Computed values

DFT-LDA predicts that TiPdSi2 (P21/m) has an average volume per atom of 14 Å3/atom. When Li2SiO3 (Cmc21) is measured, the volume is 9.83 Å³/atom (298 K, diffraction). GGA-PBEsol gives dilithium metasilicate (Li2SiO3) (Cmc21) an average volume per atom of 10 Å3/atom. PET-OMat-S (machine-learned potential) predicts that CdHgTe2 (Pmn21) has an average volume per atom of 37 Å3/atom. r²SCAN predicts that Al2PAs (P3m1) (-2% biaxial strain in the (0001) plane) has an average volume per atom of 21 Å3/atom. GGA-PBE gives Bi2InGaO6 (P-6m2) an average volume per atom of 15 Å3/atom. rigid-ion Morse (force field) gives MgZnGeO4 (Imma) (+1% uniaxial strain along [100]) an average volume per atom of 10 Å3/atom. PBE+U gives Cs4MnCo3F12 (C2/m) an average volume per atom of 17 Å3/atom. GGA-PBE predicts that Pb3C2Ge (P21) has an average volume per atom of 23 Å3/atom. PET-OMAD-S (machine-learned potential) gives In2NAs (P3m1) (-1.5% biaxial strain in the (10-10) plane) an average volume per atom of 21 Å3/atom. GFN1-xTB (tight binding) gives Ag5FCl4 (I4/mmm) (+3% biaxial strain in the (100) plane) an average volume per atom of 23 Å3/atom. PW91 gives Mg2CdZnO4 (P4/mmm) an average volume per atom of 11 Å3/atom. DFT-LDA gives CdHfO3 (C2/m) an average volume per atom of 13 Å3/atom. r²SCAN gives Tl2CsScF6 (I4/m) an average volume per atom of 20 Å3/atom. PET-OMat-S+D3(BJ) (machine-learned potential) predicts that Hf3ZrSe8 (C2/m) (-2.4% biaxial strain in the (100) plane) has an average volume per atom of 23 Å3/atom. rev-vdW-DF2 predicts that Ge2SSe (Pmn21) has an average volume per atom of 22 Å3/atom. In experiments on ZrO2 (Fm-3m) at ambient pressure, the volume is 10.99 Å³/atom (diffraction). GGA-PBEsol predicts that cubic zirconium oxide (Fm-3m) (at 9 GPa) has an average volume per atom of 10 Å3/atom.